First-principles data

LDA predicts that CO2-III has a volume of 12.4 Å³/atom. As measured, CO2 (Pa-3) has a volume of 14.82 Å³/atom (150 K, diffraction).

r²SCAN predicts that TaNb3B4 in Pm-3m (+0.8% uniaxial strain along [110]) has a volume of 12.2 Å³/atom.

HSE predicts that KClF6 in No. 166 (+0.8% equibiaxial strain in (11-20)) has a volume of 16.0 Å³/atom.

GGA-PBEsol predicts that ordered KSbTe0.5Se1.5 in No. 1 has a volume of 34.0 Å³/atom.

PET-OMat-S+D3(BJ) (machine-learned potential) predicts that C32H34N2O2S2 in P-1 (at 3 GPa) has a volume of 7.8 Å³/atom. Experiment gives C32H34N2O2S2 (P-1) at ambient pressure a volume of 9.44 Å³/atom (173 K, diffraction).

HSE predicts that BaRh3Zn2 in P6/mmm has a volume of 18.1 Å³/atom.

GAM predicts that MgHg2STe2 in No. 119 (+1% equibiaxial strain in (110)) has a volume of 34.5 Å³/atom.

PET-OMat-S (machine-learned potential) gives HgTe in No. 136 a volume of 39.1 Å³/atom. In experiments on HgTe (F-43m), the volume is 33.50 Å³/atom (diffraction).